Calculations on TiWO4 in Pmmm (+3% (100) biaxial strain) with PBEsol yield a volume of 11 Å³/atom.

With AM05, we obtain for TaNbC2 in P-6 (at 5 GPa) a volume of 12 Å³/atom.

Calculations on O3-NaCrO2 in R-3m with PBE yield a volume of 11 Å³/atom.

Calculations on TaTi4C5 in I4/mmm (+0.8% biaxial strain in the (100) plane) with GFN1-xTB (tight binding) yield a volume of 9 Å³/atom.

With rigid-ion Morse (force field), we obtain for GeTi3O8 in C2 a volume of 23 Å³/atom.

Calculations on Ni3PtSiGe3 in Pm with LDA yield a volume of 13 Å³/atom.

With GFN1-xTB (tight binding), we obtain for InGa2P3 in P63mc a volume of 23 Å³/atom.

With PBE+D3(BJ), we obtain for HfWSi2O8 in C2/m a volume of 12 Å³/atom.

With LDA, we obtain for CdSnAs2 in R3m a volume of 27 Å³/atom.

With SevenNet-0 (machine-learned potential), we obtain for InCd2ScO5 in P6_3/mmc a volume of 15 Å³/atom.

Calculations on GaInNAs in P3m1 with PBEsol yield a volume of 19 Å³/atom.

With PET-OMAD-S (machine-learned potential), we obtain for GePt3S4 in Pmmm a volume of 19 Å³/atom.

With RPBE, we obtain for Ag2AuSb in P3m1 a volume of 21 Å³/atom.

With r2SCAN, we obtain for Al3Pt2 in P-3m1 (5 GPa) a volume of 15 Å³/atom.

Calculations on KLaTiO4 in P4/nmm (at 2.5 GPa) with PBEsol yield a volume of 14 Å³/atom. Experiment gives KLaTiO4 (P4/nmm) at ambient pressure a volume of 14.20 Å³/atom (298 K, diffraction).

With PET-MAD-S 1.6 (machine-learned potential), we obtain for rutile-type ZrO2 a volume of 13 Å³/atom. Experiment gives ZrO2 (P21/c) a volume of 11.88 Å³/atom (diffraction).

With GFN1-xTB (tight binding), we obtain for Al3P2As in P3m1 (-1.2% [0001] uniaxial strain) a volume of 21 Å³/atom.

With PBE, we obtain for ZnCd2PbSe4 in P3m1 a volume of 30 Å³/atom.

With PBE, we obtain for Pb2Si6C5Ge3 in P3m1 a volume of 16 Å³/atom.

Calculations on In6PAs5 in P3m1 (-1.2% (0001) biaxial strain) with GFN1-xTB (tight binding) yield a volume of 27 Å³/atom.

Calculations on anti-Ruddlesden-Popper Ca4Sb2O in I4/mmm (-2% (001) biaxial strain) with PBE+D4 yield a volume of 25 Å³/atom. Experiment gives unstrained Ca4Sb2O (I4/mmm) a volume of 25.53 Å³/atom (diffraction).

Calculations on O3-CoNaO2 in R-3m (+2% [1-100] uniaxial strain) with PET-MAD-S 1.6+D3(BJ) (machine-learned potential) yield a volume of 9 Å³/atom.

Calculations on AlGaZnO4 in Imma (-2.4% (001) biaxial strain) with SevenNet-l3i5 (machine-learned potential) yield a volume of 10 Å³/atom.

Calculations on TiSiO4 in F-43m with r2SCAN yield a volume of 21 Å³/atom.